Calculated properties

formula  space group  system  functional  remark  result  experiment
B2NP  P-4m2  -  RS-DDH  -  calculated minimum vertical band gap 2.103 eV  -
SiSe  Cmc21  -  r2SCAN+rVV10  -  calculated minimum vertical band gap 0.771 eV  -
alpha-vanadium pentoxide  -  +3% biaxial strain in the (100) plane  LDA  doubtful: it relaxed to a cell whose proportions differ from the given one's by over 8%  calculated minimum vertical band gap 1.973 eV  unstrained V2O5 (Pmmn): smallest direct gap = 2.3 eV (powder, diffuse reflectance)
stannite CdCu2SiTe4  I-42m  +0.5% biaxial strain in the (001) plane  r2SCAN  -  calculated minimum vertical band gap 0.694 eV  -
In3AlN4  R3m  -  HISS  -  calculated minimum vertical band gap 1.928 eV  -
Sn2HfS5Se  Cm  -4.5% uniaxial strain along [001]  rVV10  -  calculated minimum vertical band gap 0.396 eV  -
NS  P21/c  -  rVV10  doubtful: a label or description may not fit the structure that was computed  calculated minimum vertical band gap 2.467 eV  -
InCa3AsO3  P63/mmc  -  DD-RSH-CAM  -  calculated minimum vertical band gap 0.979 eV  -
KBrCl2  P63/mmc  -  HISS  -  calculated minimum vertical band gap 4.341 eV  -
Cu2HgSnS2Se2  Fmm2  -  B1WC  -  calculated minimum vertical band gap 0.544 eV  -
AlGaZn3Se6  R3m  -  HSE06  -  calculated minimum vertical band gap 0.219 eV  -
AlB2N3  I-4m2  +1% biaxial strain in the (001) plane  RS-DDH  -  calculated minimum vertical band gap 5.359 eV  -
InGaAl4P6  P3m1  -  r2SCAN0  -  calculated minimum vertical band gap 3.056 eV  -
ilmenite-type zinc metastannate  R-3  +1.2% uniaxial strain along [0001]  TM  -  calculated minimum vertical band gap 1.791 eV  unstrained ZnSnO3 (R-3): band gap = 3.7 eV (powder, optical absorption)
IrPTe  Pca21  -  r2SCAN  -  calculated minimum vertical band gap 1.661 eV  -
wurtzite ZnTe  P63mc  +1% biaxial strain in the (11-20) plane  HSE06  -  calculated minimum vertical band gap 2.050 eV; ΔE vs. the undeformed cell 1.637 meV atom⁻¹; mean in-plane stress (negative in compression) 0.906 GPa  ZnTe (P63mc): band gap = 2.3 eV (nanostructure, micro-photoluminescence of single nanowires at room temperature)